{"formula": "MnFeNi (11-20)", "sg": "No. 156", "case": "3.6 Å thick layer", "xc": "DFT-PBEsol", "remark": "doubtful", "electronic DOS in a window of about ±0.2 eV centered on the Fermi energy [states/eV per atom]": 1.806}
{"formula": "PdNi", "sg": "R-3m", "case": "In substituting for Pd, 6.25% In", "xc": "DFT (LDA)", "electronic DOS in a window of about ±0.4 eV centered on the Fermi energy [states/eV per atom]": 1.465, "spin polarization around the Fermi energy [%]": -54.89, "largest on-site spin moment [μ_B]": 0.746}
{"formula": "Al2Cu", "case": "(101)-oriented slab, t ≈ 8 Å, outermost Cu atoms replaced with Ru", "xc": "DFT-PBEsol", "calculated VBM–CBM gap [eV]": 0.00}
{"formula": "GaAl2PAs2 (1 0 0)", "sg": "No. 119", "case": "6.0 Å thick layer", "xc": "DFT-PBE", "calculated smallest direct gap [eV]": 0.663}
{"formula": "zircon-type LuVO4 (1 1 0)", "sg": "No. 141", "case": "7.5 Å thick layer", "xc": "DFT-r2SCAN", "surface energy [J/m2]": 0.97}
{"formula": "Y2ScIn3N6", "sg": "No. 6", "xc": "DFT-PBE", "calculated VBM–CBM gap [eV]": 0.83}
{"formula": "KRbAu2", "sg": "Fm-3m", "case": "(110) surface, 8.7 Å film", "xc": "DFT-PBE", "electron affinity χ [eV]": 2.90}
{"formula": "HP3-SiS2 (1 1 0)", "case": "11.7 Å thick layer", "xc": "DFT (LDA)", "remark": "doubtful: it includes the strain energy of another functional's geometry", "surface energy [J/m2]": 0.81}
{"formula": "PdNiAg2 (1 1 0)", "sg": "No. 47", "case": "9.1 Å thick layer", "xc": "EAM (force field)", "surface energy [J/m2]": 1.15}
{"formula": "Sc2InN3", "sg": "I4/mmm", "case": "O substituting for N (next to 4 In and 2 Sc), 1 in 15", "xc": "DFT-PBE", "remark": "doubtful", "energy of substitution [eV]": -2.52}
{"formula": "ScCu2InO4", "sg": "No. 12", "xc": "MACE-MPA-0+D3(BJ) (machine-learned potential)", "formation energy per atom [eV/atom]": -1.87}
{"formula": "CdZnSe2 (11-20)", "sg": "No. 160", "case": "8.4 Å thick layer", "xc": "DFT-PBE", "⟨dNN⟩ [Å]": 2.489, "geometric slab thickness excluding atomic radii [Å]": 7.009, "shortest interatomic distance [Å]": 2.420}
{"formula": "VReS4", "sg": "No. 187", "case": "Sb-for-S substitution (Sb_S) (next to 3 Re), Sb doping level: 25%", "xc": "DFT (LDA)", "electronic DOS in a window of about ±0.4 eV centered on the Fermi energy [states/eV per atom]": 0.459, "net spin magnetisation per cell [μ_B]": 0.001, "largest on-site spin moment [μ_B]": 0.001}
{"formula": "VW3Ge2Si6 (1 0 0)", "sg": "No. 12", "case": "7.9 Å thick layer", "xc": "DFT-PBEsol", "electronic DOS in a window of about ±0.2 eV centered on the Fermi energy [states/eV per atom]": 0.635}
{"formula": "Cu3Al4", "sg": "No. 12", "xc": "EAM (force field)", "remark": "doubtful: it relaxed to a cell whose proportions differ from the given one's by over 8%", "min. optical phonon freq. at Γ (imag. as negative) [cm^-1]": 122.6}
{"formula": "PbS (10-10)", "sg": "No. 186", "case": "14.2 Å thick layer", "experimental value": "PbS (Fm-3m): ionisation energy = 5 eV (photoemission threshold)", "xc": "DFT-HSE06", "IP [eV]": 5.14}
{"formula": "Hf3ZrSn4S16", "sg": "No. 10", "xc": "PET-MAD-S 1.6+D3(BJ) (machine-learned potential)", "formation energy per atom [eV/atom]": -1.21}
{"formula": "Cu2InAlO4", "sg": "C2/m", "case": "(010) surface, 7.7 Å film", "xc": "WC", "IP [eV]": 4.79}
{"formula": "rock-salt KF (0 0 1)", "case": "13.5 Å thick layer", "xc": "PBE+D3", "surface energy [J/m2]": 0.33}
{"formula": "HfZr2W3N6", "sg": "No. 174", "xc": "DFT-PBEsol", "formation energy per atom [eV/atom]": -1.24}
{"formula": "Hf3TiNb2N6", "sg": "No. 12", "xc": "DFT-PBE", "cell volume per atom [Å3/atom]": 11.1}
{"formula": "TiNbCN", "sg": "R3m", "xc": "DFT-PBEsol", "electronic DOS in a window of about ±0.4 eV centered on the Fermi energy [states/eV per atom]": 0.342}
{"formula": "In3PAsSb (1 0 0)", "sg": "No. 44", "case": "4.4 Å thick layer", "xc": "DFT-HSE06", "calculated smallest direct gap [eV]": 1.713}
{"formula": "Ga2PSb", "sg": "No. 8", "xc": "DFT-PBEsol", "lattice parameter along the a axis [Å]": 7.075, "cell length b [Å]": 4.088, "lattice constant c [Å]": 13.59, "ρ [g/cm^3]": 5.015, "⟨dNN⟩ [Å]": 2.448, "mean bond length at the Ga site for 4-fold coordination [Å]": 2.508}
{"formula": "In4TeSeS2", "sg": "No. 8", "xc": "DFT (LDA)", "remark": "doubtful: the gap is so narrow that the bands may be inverted", "hole effective mass mh* harmonically averaged over directions [m0]": 0.116}
{"formula": "ZrNCl", "case": "Se substituting for Cl in a sheet, 1 in 8", "xc": "DFT-PBEsol", "net spin magnetisation per cell [μ_B]": 1, "largest on-site spin moment [μ_B]": 0.299}
{"formula": "LiCuHgI4", "sg": "No. 16", "xc": "DFT-PBEsol", "cell volume per atom [Å3/atom]": 34.0}
{"formula": "alpha-Bi (11-20)", "case": "13.7 Å thick layer", "experimental value": "Bi (phase not stated): mean surface energy = 0.5 J/m² (513 K)", "xc": "DFT (LDA)", "surface energy [J/m2]": 0.55}
{"formula": "In2Sb2Te3Se3", "case": "sheet", "xc": "DFT (LDA)", "remark": "doubtful", "IP [eV]": 5.45}
{"formula": "HfPt2SSe5", "sg": "Cm", "case": "sheet, 2 layers", "xc": "vdW-DF-C09", "remark": "doubtful: the cells may differ in a second way, such as a distortion that only some of them made, so their differences needn't come from the stated change", "IP [eV]": 5.44}
{"formula": "RhPb2", "sg": "No. 140", "experimental value": "volume = 21.64 Å³/atom (diffraction)", "xc": "DFT-PBEsol", "cell volume per atom [Å3/atom]": 21.6}
{"formula": "Sn2GeSi", "sg": "No. 156", "xc": "MACE-MPA-0 (machine-learned potential)", "formation energy per atom [eV/atom]": 0.11}